DFT results

formula	symmetry	case	method	remark	result	measured
orthorhombic Mg₂CdWSe₆	Imm2	-	optB88-vdW	doubtful: the gap is so narrow that the bands may be inverted	hole conductivity effective mass (directional harmonic mean) 0.430 mₑ	-
orthorhombic CsPd₂F₅	Imma	biaxial ε∥ = +0.75%, (001) plane	DFT-PBE	-	lattice parameter a 6.424 angstrom; unit-cell parameter b 8.158 angstrom; cell length c 11.30 angstrom; density 4.944 g/cc; mean NN distance 2.205 angstrom; shortest Cs nearest-neighbour distance 3.132 angstrom	CsPd2F5 (Imma): a = 6.473, b = 7.853, c = 10.718 Å (diffraction, on the paper's own axes)
rhombohedral ordered Mg₀.₅Zn₀.₅O	R3̄m	biaxial ε∥ = -1.5%, (0001) plane	DFT-PBEsol	-	ΔE vs. the undeformed cell 5.227 meV per atom; mean biaxial stress (tension positive) -5.707 GPa	-
PdCoOS	R3m	-2% biaxial strain in the (11-20) plane	LAK	-	volume per atom 13.5 Å³ per atom	-
rhombohedral HgZnSSe	R3m	under 2 GPa pressure	SevenNet-l3i5+D3(BJ) (machine-learned potential)	-	volume per atom 23.4 Å³ per atom	-
tetragonal Cd₂HgS₃	I4̄m2	-	HSE06@PBE	-	calculated Eg 1.43 eV	-
trigonal ordered ZnS₀.₅Se₀.₅	P3m1	biaxial ε∥ = -0.8%, (0001) plane	DFT-PBEsol	-	me* 0.13 mₑ	-
tetragonal RbLaMoO₅	P4/nmm	under 3 GPa pressure	HSE06@PBE	-	calculated lowest direct band-gap energy E_dir 5.015 eV	-